First-principles data

At the r²SCAN+D4 level, monoclinic platinum(IV) selenide (PtSe2) in P2_1/c shows a ΔHf of -0.34 eV per atom.
At the DFT (PBE) level, monoclinic Co2(AsO4)Cl in P2_1/m shows a crystallographic density Dx of 4.26 g cm⁻³, a formation energy with respect to competing phases of 117 meV atom⁻¹ and a cohesive energy of the solid of 4.28 eV per atom.
At the r2SCAN meta-GGA level, orthorhombic MnSc2TaN4 in Cmcm shows a ΔHf of -1.58 eV per atom.
According to r2SCAN meta-GGA, the (211) surface of B2 YIn in Pm-3m has a work function φ of 3.28 eV.
According to HSE06 hybrid DFT, orthorhombic K2NaGaAs2 in Ibam has a calculated band gap of 1.70 eV.
According to an optimally tuned hybrid (PBE-based), Cs2HfCl6 in Fm-3m has a tuned fraction of short-range exact exchange of 44.5 % and a mean-square spread of the Wannier orbital chosen for optimal tuning of 1.81 Å².
According to DFT (PBE), monoclinic NaFeZr2F11 in C2/m has a net magnetic moment μ of 0.00 μB per atom.
At the r²SCAN+U level, monoclinic CsV2P5O16 in Pc shows a calculated band gap of 1.65 eV.
According to r2SCAN meta-GGA, Zr3Be2C4 in R-3m has a net magnetic moment μ of 0.00 μB per atom.
At the r²SCAN+rVV10 level, triclinic Tl6ThI10 in P-1 shows a crystallographic density Dx of 6.41 g cm⁻³ and a cohesive energy of the solid of 2.96 eV per atom.
In the lab, ZnCN2 (I-42d) shows a band gap of 4.32 eV (indirect gap). According to r²SCAN+D4, monoclinic zinc carbodiimide (ZnCN2) in Cm has a calculated band gap of 2.33 eV.
At the r2SCAN meta-GGA level, triclinic PbZr3O8 in P1 shows a net magnetic moment μ of 0.00 μB per atom.
According to r2SCAN meta-GGA, RbAlTi3O8 in Amm2 has an atomic volume of 14.0 Å^3/atom.
At the r²SCAN+rVV10 level, Ba2NbTe4 in P21/m shows a largest site-resolved magnetic moment of 0.65 μB, a μ0M of 0.04 T, a magnitude of the spin polarization at the Fermi level of 100 % and an E(lowest non-FM order) − E(FM) of 5 meV per magnetic atom.
According to r2SCAN meta-GGA, Ti2VSb in Ama2 has a largest site-resolved magnetic moment of 1.44 μB, a μ0M of 0.00 T, a magnitude of the spin polarization at the Fermi level of 0.0 % and an E(lowest non-FM order) − E(FM) of -7 meV per magnetic atom.
According to r2SCAN meta-GGA, hexagonal CsBiIn2O6 in P6_3/m has an atomic volume of 20.1 Å^3/atom.